DFT results

Task: estimate the rVV10 result for C10H4N4S4 (space group P21/c, no. 14).
Answer: cell volume per atom 12.7 Å^3/atom
In the lab, C10H4N4S4 (P21/c) shows a volume of 13.06 Å³/atom (291 K, diffraction).

Task: estimate the MACE-MPA-0 (machine-learned potential) result for Ta2SnO6 (space group C2/m) (-2.4% biaxial strain in the (001) plane).
Answer: cell volume per atom 14.6 Å^3/atom
Measurements on unstrained Ta2SnO6 (Cc) find a volume of 12.85 Å³/atom (diffraction).

Task: estimate the PBEsol result for CaFe4Sb12 (space group Im-3, no. 204) (spin-unpolarized).
Answer: cell volume per atom 21.9 Å^3/atom

Task: estimate the PBEsol result for Co2Cu3Au3 (space group P2/m, no. 10).
Answer: cell volume per atom 13.5 Å^3/atom

Q: What does rev-vdW-DF2 give for CdPb3Zn2O6 (space group Cmm2)?
A: The cell volume per atom is 17.5 Å^3/atom.

Task: estimate the MACE-MPA-0 (machine-learned potential) result for chalcopyrite CuAlSe2 (space group I-42d) (+3% biaxial strain in the (100) plane).
Answer: cell volume per atom 22.7 Å^3/atom
As measured, unstrained CuAlSe2 (I-42d) has a volume of 21.54 Å³/atom (diffraction).

Task: estimate the MACE-MPA-0 (machine-learned potential) result for Pb2SnHgSe4 (space group P2/m).
Answer: cell volume per atom 27.8 Å^3/atom

Q: What does HISS give for Ag2CdSnSTe3 (space group Cc)?
A: The cell volume per atom is 31.2 Å^3/atom.

Q: What does r2SCAN give for HfSi4C5 (space group R3m, no. 160)?
A: The cell volume per atom is 11.4 Å^3/atom.

Q: What does HSE06 give for TiSn3O8 (space group Immm, no. 71) (biaxial ε_∥ = +2%, (001) plane)?
A: The cell volume per atom is 12.0 Å^3/atom.

Task: estimate the r2SCAN result for Hg2Zn3Se4Te (space group R3m, no. 160) (under an applied pressure of 6 GPa).
Answer: cell volume per atom 24.3 Å^3/atom

Q: What does PBEsol give for Pb2RuTaO6 (space group P4/mmm, no. 123) (under an applied pressure of 15 GPa)?
A: The cell volume per atom is 11.9 Å^3/atom.

Task: estimate the r2SCAN result for VPdPt (space group Fmm2, no. 42).
Answer: cell volume per atom 14.3 Å^3/atom

Task: estimate the MACE-MPA-0 (machine-learned potential) result for InAl3P4 (space group Amm2, no. 38) (biaxial ε_∥ = +2%, (100) plane).
Answer: cell volume per atom 22.7 Å^3/atom

Q: What does vdW-DF2 give for C20H20F6O4PS12 (space group P-1) (at 6 GPa)?
A: The cell volume per atom is 10.2 Å^3/atom.
As measured, C20H20F6O4PS12 (P-1) at ambient pressure has a volume of 12.20 Å³/atom (293 K, diffraction).

Task: estimate the PBEsol result for Co2NiAl5 (space group I4mm, no. 107) (-1.2% axial strain in the [100] direction).
Answer: cell volume per atom 12.4 Å^3/atom

Task: estimate the PET-OMAD-S (machine-learned potential) result for PbSnTe2 (space group P-1) (C2/m order).
Answer: cell volume per atom 32.2 Å^3/atom

Q: What does MACE-MPA-0 (machine-learned potential) give for Mn2RuIn (space group F-43m)?
A: The cell volume per atom is 15.5 Å^3/atom.

Q: What does PBEsol give for Cr7Ge (space group I4/mmm, no. 139) (remark: doubtful)?
A: The cell volume per atom is 11.5 Å^3/atom.

Q: What does HSE06 give for NaAgGa2Se4 (space group I-42m, no. 121)?
A: The cell volume per atom is 25.8 Å^3/atom.

Task: estimate the rVV10 result for silicon monosulfide (space group Cmc21, no. 36).
Answer: cell volume per atom 22.3 Å^3/atom

Q: What does PBEsol give for NbZrB2 (space group Amm2)?
A: The cell volume per atom is 12.2 Å^3/atom.

Q: What does optB88-vdW give for Ag5Al2 (space group I4/mmm) (at 5 GPa)?
A: The cell volume per atom is 16.2 Å^3/atom.

Q: What does PBEsol+D3(BJ) give for Mg2Ga2O2Se3 (space group P-3m1, no. 164)?
A: The cell volume per atom is 17.7 Å^3/atom.

Q: What does PBEsol give for ZrTiGe2O8 (space group I-4, no. 82)?
A: The cell volume per atom is 9.9 Å^3/atom.

Q: What does LDA give for HfTaGe (space group P4/nmm, no. 129) (under an applied pressure of 7.5 GPa)?
A: The cell volume per atom is 16.8 Å^3/atom.

Q: What does PET-MAD-S 1.6+D3(BJ) (machine-learned potential) give for Ag2CdSnTeS2Se (space group Cm) (+2.4% uniaxial strain along [010])?
A: The cell volume per atom is 27.1 Å^3/atom.

Task: estimate the rVV10 result for C20H16Br4FeS8Se8 (space group P-1, no. 2) (biaxial ε_∥ = -2.4%, (010) plane) (remark: doubtful: the cell isn't fully relaxed).
Answer: cell volume per atom 15.4 Å^3/atom

Task: estimate the r2SCAN result for K6AsBi (space group P-6m2) (+1% biaxial strain in the (10-10) plane).
Answer: cell volume per atom 41.8 Å^3/atom

Q: What does rev-vdW-DF2 give for ZrPt2Se6 (space group C2/m) (+2.4% biaxial strain in the (001) plane)?
A: The cell volume per atom is 22.9 Å^3/atom.

Q: What does HSEsol give for Zr3VC2P2 (space group P-3m1, no. 164)?
A: The cell volume per atom is 14.0 Å^3/atom.

Task: estimate the rev-vdW-DF2 result for Li2ZrBr6 (space group P-31m, no. 162).
Answer: cell volume per atom 26.6 Å^3/atom